{"formula": "anatase-type ZrO2", "sg": "I4_1/amd", "lab value": "ZrO2 (P21/c): volume = 11.88 Å³/atom (diffraction)", "xc": "DFT-PBEsol", "cell volume per atom [Å3/atom]": 14.2}